optPBE-vdW predicts that Mg3Cu6Al2Ga [C2/m] has a formation energy of -0.15 eV/atom.
optB88-vdW predicts that wolframite-type MoNiO4 (-2% equibiaxial strain in (010)) (remark: not the ground state) has a largest spin moment on one atom of 1.510 μB. In the lab, unstrained MoNiO4 (C2/m) shows an ordered moment of 1.45 μB (for Ni, 1.5 K, neutron powder diffraction).
r2SCAN+D3(BJ)-ATM gives RbLi2YCl6 [R-3] a volume of 28.7 Å³/atom.
DFT-LDA predicts that TaNiCuAl [F-43m] has an elastic constant C44 of 94.76 GPa, a Poisson's ratio (Hill average) of 0.367, a longitudinal speed of sound in a polycrystal of 5.210 km/s, a transverse speed of sound in a polycrystal of 2.390 km/s and an elastic Debye temperature of 340.8 K.
r2SCAN+SOC gives BaCaGa [No. 129] a formation energy of -0.34 eV/atom.
DFT (PBEsol) gives K2TeO4 [I-42m] (remark: without LO-TO splitting) a highest zone-center phonon of 775 cm-1.
r2SCAN+D3(BJ) predicts that LaHBrI [R3m] has a hole mass (harmonic mean over directions) of 1.358 m_e.
DFT-LDA gives Mo3S4SeTe [Cm] a volume of 18.8 Å³/atom.
hybrid DFT (HSE06) gives InLiPd2 [No. 225] (remark: without LO-TO splitting) a highest zone-center phonon of 345 cm-1.
PBEsol+SOC predicts that B3P2Sb [No. 156] (+0.5% equibiaxial strain in (0001)) has a calculated smallest direct gap of 1.389 eV.
DD-r2SCANH gives BrCl4Fr2Na3 [No. 8] a calculated band gap of 7.57 eV.
DFT (r2SCAN) predicts that Cd3SSe3TeZn2 [No. 8] (uniaxial strain ∥ [010]: +1%) (remark: without LO-TO splitting) has a highest zone-center phonon of 298 cm-1.